First-principles data

Task: estimate the BEEF-vdW result for K<sub>2</sub>CuSb in Cmcm (compare: mixture).
Answer: E<sub>f</sub> (BEEF-vdW) -0.367 eV per atom, σ(ΔE<sub>f</sub>) over the BEEF-vdW ensemble 0.112 eV per atom, ensemble spread of the energy of decomposition into competing phases 42 meV per atom and ensemble probability of stability against decomposition into its competing phases 73 %

Task: estimate the BEEF-vdW result for BaPa<sub>2</sub>O<sub>6</sub> in P4/mmm (compare: mixture).
Answer: E<sub>f</sub> (BEEF-vdW) -3.536 eV per atom, σ(ΔE<sub>f</sub>) over the BEEF-vdW ensemble 0.308 eV per atom, ensemble spread of the energy of decomposition into competing phases 9 meV per atom and ensemble probability of stability against decomposition into its competing phases 54 %

Task: estimate the BEEF-vdW result for Sc2Pt2In in P4/mbm (compare: mixture).
Answer: E<sub>f</sub> (BEEF-vdW) -1.019 eV per atom, σ(ΔE<sub>f</sub>) over the BEEF-vdW ensemble 0.126 eV per atom, ensemble spread of the energy of decomposition into competing phases 17 meV per atom and ensemble probability of stability against decomposition into its competing phases 86 %

Q: What does BEEF-vdW give for δ-Ni2Al3 in P-3m1 (compare: elements)?
A: The E<sub>f</sub> (BEEF-vdW) is -0.594 eV per atom and the σ(ΔE<sub>f</sub>) over the BEEF-vdW ensemble is 0.089 eV per atom.
Experimentally, Ni2Al3 (P-3m1) has a formation enthalpy of -283 kJ/mol (δ, 298 K).

Q: What does BEEF-vdW give for Zr<sub>5</sub>S<sub>9</sub>Cl<sub>2</sub> in C2/m (compare: mixture)?
A: The E<sub>f</sub> (BEEF-vdW) is -1.601 eV per atom, the σ(ΔE<sub>f</sub>) over the BEEF-vdW ensemble is 0.131 eV per atom, the ensemble spread of the energy of decomposition into competing phases is 4 meV per atom and the ensemble probability of stability against decomposition into its competing phases is 0.0 %.

Task: estimate the BEEF-vdW result for AgFe(CO3)2 in R-3 (compare: mixture).
Answer: E<sub>f</sub> (BEEF-vdW) -1.144 eV per atom, σ(ΔE<sub>f</sub>) over the BEEF-vdW ensemble 0.143 eV per atom, ensemble spread of the energy of decomposition into competing phases 30 meV per atom and ensemble probability of stability against decomposition into its competing phases 5 %

Task: estimate the BEEF-vdW result for Be<sub>3</sub>B<sub>11</sub>C<sub>2</sub> in Cm (compare: elements).
Answer: E<sub>f</sub> (BEEF-vdW) -0.083 eV per atom and σ(ΔE<sub>f</sub>) over the BEEF-vdW ensemble 0.047 eV per atom

Task: estimate the BEEF-vdW result for MnPdAs in P4/nmm (compare: mixture).
Answer: E<sub>f</sub> (BEEF-vdW) -0.249 eV per atom, σ(ΔE<sub>f</sub>) over the BEEF-vdW ensemble 0.157 eV per atom, ensemble spread of the energy of decomposition into competing phases 65 meV per atom and ensemble probability of stability against decomposition into its competing phases 23 %

Q: What does BEEF-vdW give for Ba<sub>3</sub>Tb<sub>2</sub>O<sub>5</sub>I<sub>2</sub> in P4<sub>2</sub>/mnm (compare: mixture) (remark: relaxed again to a c axis 7% longer than its try's)?
A: The E<sub>f</sub> (BEEF-vdW) is -2.869 eV per atom, the σ(ΔE<sub>f</sub>) over the BEEF-vdW ensemble is 0.249 eV per atom, the ensemble spread of the energy of decomposition into competing phases is 10 meV per atom and the ensemble probability of stability against decomposition into its competing phases is 0.0 %.

Q: What does BEEF-vdW give for Ti<sub>4</sub>FeB<sub>6</sub> in Cmmm (compare: mixture)?
A: The E<sub>f</sub> (BEEF-vdW) is -0.918 eV per atom, the σ(ΔE<sub>f</sub>) over the BEEF-vdW ensemble is 0.080 eV per atom, the ensemble spread of the energy of decomposition into competing phases is 8 meV per atom and the ensemble probability of stability against decomposition into its competing phases is 1 %.

Q: What does BEEF-vdW give for Ti<sub>5</sub>As<sub>6</sub> in P-31m (compare: mixture)?
A: The E<sub>f</sub> (BEEF-vdW) is -0.731 eV per atom, the σ(ΔE<sub>f</sub>) over the BEEF-vdW ensemble is 0.143 eV per atom, the ensemble spread of the energy of decomposition into competing phases is 43 meV per atom and the ensemble probability of stability against decomposition into its competing phases is 12 %.

Q: What does BEEF-vdW give for hafnium nitride iodide in R-3m (compare: structure)?
A: The E<sub>f</sub> (BEEF-vdW) is -1.322 eV per atom, the σ(ΔE<sub>f</sub>) over the BEEF-vdW ensemble is 0.171 eV per atom, the BEEF-vdW error estimate for the energy above the trial's reported lower-lying structure is 25 meV per atom and the ensemble fraction with E < E(lower structure reported in the trial) is 0.0 %.

Task: estimate the BEEF-vdW result for Ba<sub>3</sub>Si<sub>4</sub>B<sub>4</sub>O<sub>17</sub> in P1 (compare: mixture).
Answer: E<sub>f</sub> (BEEF-vdW) -2.796 eV per atom, σ(ΔE<sub>f</sub>) over the BEEF-vdW ensemble 0.230 eV per atom, ensemble spread of the energy of decomposition into competing phases 3 meV per atom and ensemble probability of stability against decomposition into its competing phases 0.0 %

Q: What does BEEF-vdW give for TiWC2 in P63/mmc (compare: mixture)?
A: The E<sub>f</sub> (BEEF-vdW) is -0.489 eV per atom, the σ(ΔE<sub>f</sub>) over the BEEF-vdW ensemble is 0.176 eV per atom, the ensemble spread of the energy of decomposition into competing phases is 16 meV per atom and the ensemble probability of stability against decomposition into its competing phases is 66 %.

Task: estimate the BEEF-vdW result for Ba<sub>3</sub>Al<sub>2</sub>Sn<sub>2</sub> in Immm (compare: elements).
Answer: E<sub>f</sub> (BEEF-vdW) -0.521 eV per atom and σ(ΔE<sub>f</sub>) over the BEEF-vdW ensemble 0.141 eV per atom

Task: estimate the BEEF-vdW result for PdGeF8 in C2 (compare: mixture).
Answer: E<sub>f</sub> (BEEF-vdW) -1.774 eV per atom, σ(ΔE<sub>f</sub>) over the BEEF-vdW ensemble 0.185 eV per atom, ensemble spread of the energy of decomposition into competing phases 38 meV per atom and ensemble probability of stability against decomposition into its competing phases 3 %

Task: estimate the BEEF-vdW result for ScCo<sub>3</sub>C in Pm-3m (compare: mixture).
Answer: E<sub>f</sub> (BEEF-vdW) -0.236 eV per atom, σ(ΔE<sub>f</sub>) over the BEEF-vdW ensemble 0.097 eV per atom, ensemble spread of the energy of decomposition into competing phases 58 meV per atom and ensemble probability of stability against decomposition into its competing phases 55 %

Q: What does BEEF-vdW give for LiPtAl2 in Fm-3m (compare: elements)?
A: The E<sub>f</sub> (BEEF-vdW) is -0.782 eV per atom and the σ(ΔE<sub>f</sub>) over the BEEF-vdW ensemble is 0.134 eV per atom.

Task: estimate the BEEF-vdW result for Sc<sub>2</sub>Co in I4/mcm (compare: mixture).
Answer: E<sub>f</sub> (BEEF-vdW) -0.243 eV per atom, σ(ΔE<sub>f</sub>) over the BEEF-vdW ensemble 0.096 eV per atom, ensemble spread of the energy of decomposition into competing phases 27 meV per atom and ensemble probability of stability against decomposition into its competing phases 42 %
As measured, it has a formation enthalpy of -80.09 kJ/mol, or -0.2767 eV/atom (powder, direct synthesis calorimetry).

Task: estimate the BEEF-vdW result for CaAl2Si2 in P-3m1 (compare: elements).
Answer: E<sub>f</sub> (BEEF-vdW) -0.294 eV per atom and σ(ΔE<sub>f</sub>) over the BEEF-vdW ensemble 0.119 eV per atom

Task: estimate the BEEF-vdW result for Ba<sub>2</sub>Nb<sub>5</sub>O<sub>9</sub> in P4/mmm (compare: mixture).
Answer: E<sub>f</sub> (BEEF-vdW) -2.571 eV per atom, σ(ΔE<sub>f</sub>) over the BEEF-vdW ensemble 0.267 eV per atom, ensemble spread of the energy of decomposition into competing phases 3 meV per atom and ensemble probability of stability against decomposition into its competing phases 100 %

Q: What does BEEF-vdW give for YNiSb in F-43m (compare: mixture)?
A: The E<sub>f</sub> (BEEF-vdW) is -0.879 eV per atom, the σ(ΔE<sub>f</sub>) over the BEEF-vdW ensemble is 0.135 eV per atom, the ensemble spread of the energy of decomposition into competing phases is 72 meV per atom and the ensemble probability of stability against decomposition into its competing phases is 96 %.

Q: What does BEEF-vdW give for LiCu<sub>5</sub>Si<sub>2</sub> in P4/mmm (compare: mixture)?
A: The E<sub>f</sub> (BEEF-vdW) is -0.095 eV per atom, the σ(ΔE<sub>f</sub>) over the BEEF-vdW ensemble is 0.077 eV per atom, the ensemble spread of the energy of decomposition into competing phases is 28 meV per atom and the ensemble probability of stability against decomposition into its competing phases is 13 %.

Q: What does BEEF-vdW give for BaFeON in Cmcm (compare: mixture)?
A: The E<sub>f</sub> (BEEF-vdW) is -1.209 eV per atom, the σ(ΔE<sub>f</sub>) over the BEEF-vdW ensemble is 0.242 eV per atom, the ensemble spread of the energy of decomposition into competing phases is 35 meV per atom and the ensemble probability of stability against decomposition into its competing phases is 0.0 %.